Within PET-MAD-S 1.6 (machine-learned potential), Zn3Se2Te in I-4m2 (+2% uniaxial strain along [100]) is found to have a volume per atom of 24.8 Å³/atom.
As measured, unstrained Ba2ZnO3 (C2/c) has a volume of 17.36 Å³/atom (diffraction). Ba2ZnO3 in Immm (+1% uniaxial strain along [100]) was studied in PET-OMat-S (machine-learned potential), where its volume per atom equals 18.4 Å³/atom.
AlSBr in P21/m was studied in PET-OMAD-S+D3(BJ) (machine-learned potential) (remark: doubtful: it relaxed to a cell whose proportions differ from the given one's by over 8%), where its volume per atom equals 24.1 Å³/atom.
Within OFR2, Mo5S6 in P-31c is found to have a volume per atom of 15.3 Å³/atom.
Within WC, Sr2Au2PAs in P-6m2 is found to have a volume per atom of 23.5 Å³/atom.
Within DFT (PBEsol), Sr2Cr3As2O2 in I4/mmm ((100)-layered antiferromagnetic order) is found to have a volume per atom of 16.1 Å³/atom.
Nb2MoSe4Te2 in P-6m2 was studied in r2SCAN+rVV10, where its volume per atom equals 24.0 Å³/atom.
TiRhCoGa in I-4m2 was studied in DFT (PBEsol), where its volume per atom equals 13.0 Å³/atom.